{"formula": "Sr2Pt(OH)8", "sg": "P21/c", "xc": "HSE06 hybrid DFT", "calculated smallest valence-to-conduction band separation at the same k-point [eV]": 4.72, "calculated band gap including spin-orbit coupling [eV]": 4.67, "theoretical density [g cm⁻³]": 4.59, "energy above the lowest-energy combination of other phases [meV/atom]": -10}
{"formula": "Ba4ZrN4", "sg": "P-1", "xc": "HSE06 hybrid DFT", "calculated smallest valence-to-conduction band separation at the same k-point [eV]": 1.90}
{"formula": "Ga2Si2O7", "sg": "C2/c", "xc": "HSE06 hybrid DFT", "calculated smallest valence-to-conduction band separation at the same k-point [eV]": 5.94, "calculated band gap including spin-orbit coupling [eV]": 5.94, "theoretical density [g cm⁻³]": 4.18, "energy above the lowest-energy combination of other phases [meV/atom]": 36}
{"formula": "foordite (SnNb2O6)", "xc": "HSE06 hybrid DFT", "calculated smallest valence-to-conduction band separation at the same k-point [eV]": 2.63}
{"formula": "ScAl3N4", "sg": "Amm2", "xc": "r2SCANh", "calculated smallest valence-to-conduction band separation at the same k-point [eV]": 4.41, "theoretical density [g cm⁻³]": 3.33, "energy above the lowest-energy combination of other phases [meV/atom]": 208}
{"formula": "CuGa2AsTe2", "sg": "I-4m2", "xc": "HSE06 hybrid DFT", "calculated smallest valence-to-conduction band separation at the same k-point [eV]": 0.87, "calculated band gap including spin-orbit coupling [eV]": 0.68}
{"formula": "Ga4As3P", "sg": "P-43m", "xc": "HSE06 hybrid DFT", "calculated smallest valence-to-conduction band separation at the same k-point [eV]": 1.66, "lab value": "Ga4As3P (alloy, F-43m): band gap 1.72 eV (film, photoluminescence)"}
{"formula": "wurtzite InP", "sg": "P63mc", "xc": "HSE06 hybrid DFT", "calculated smallest valence-to-conduction band separation at the same k-point [eV]": 1.48, "lab value": "InP (P63mc): band gap 1.42 eV (nanostructure, 300 K, photoluminescence)"}